At the HSE06+D3(BJ) level, C4H3N3 in Pc (pressure: 3 GPa) shows a theoretical min. direct gap of 5.510 eV.

According to DFT-PBEsol, MnBi2S4 in C2/m (spins alternating (001) planes) has a theoretical min. direct gap of 0.467 eV.

According to r²SCAN+D4, InGa2PAs2 in P3m1 has a theoretical min. direct gap of 0.570 eV.

According to HSE06+D3(BJ), C2H4N4 in Cc has a theoretical min. direct gap of 6.516 eV.

At the DFT (LDA) level, HfIn2Cl6 in P-3m1 shows a theoretical min. direct gap of 3.172 eV.

According to DD-RSH-CAM, antimony pentachloride (SbCl5) in P63/mmc (pressure: 0.5 GPa) has a theoretical min. direct gap of 4.836 eV.

According to DFT-PBEsol, ordered Ga0.2Al0.8As0.2Sb0.8 in Imm2 (pressure: 2 GPa) has a theoretical min. direct gap of 0.619 eV.

At the DFT-HSE06 level, ordered Mg0.125Zn0.875S0.5Se0.5 in P3m1 shows a theoretical min. direct gap of 2.682 eV.

At the DFT-r2SCAN level, N3Cl in Cmc21 (at 4 GPa) shows a theoretical min. direct gap of 2.406 eV.

At the DFT-PBEsol level, Sc4P2SbAsO16 in Immm shows a theoretical min. direct gap of 0.862 eV.

According to DFT-HSE06, Sn2Cd2MgO5 in Cm has a theoretical min. direct gap of 2.251 eV.

At the DFT (LDA) level, ε-bismuth oxide ((001) biaxial strain, ε = -2.4%) shows a theoretical min. direct gap of 2.081 eV. Experiment gives unstrained Bi2O3 (β, tetragonal, P-421c) a band gap of 2.58 eV.

At the PBE0 level, calcium carbide (CaC2) in I4/mmm ((110) biaxial strain, ε = -1.2%) shows a theoretical min. direct gap of 4.275 eV.

According to DFT-HSE06, SnCoCuSe4 in Imma ((001) biaxial strain, ε = +3%) has a theoretical min. direct gap of 0.872 eV, a strain-induced change in total energy of 12.45 meV per atom and a mean biaxial stress (tension positive) of 3.039 GPa.

At the r²SCANh level, alpha-PbO2-type germanium dioxide ((010) biaxial strain, ε = -2%) shows a theoretical min. direct gap of 4.112 eV. In experiments on unstrained GeO2 (rutile, P42/mnm), the band gap is 4.68 eV (10 K, optical absorption).

At the evGW@r²SCAN level, Li2HgSiSSe3 in Cm shows a theoretical min. direct gap of 3.115 eV.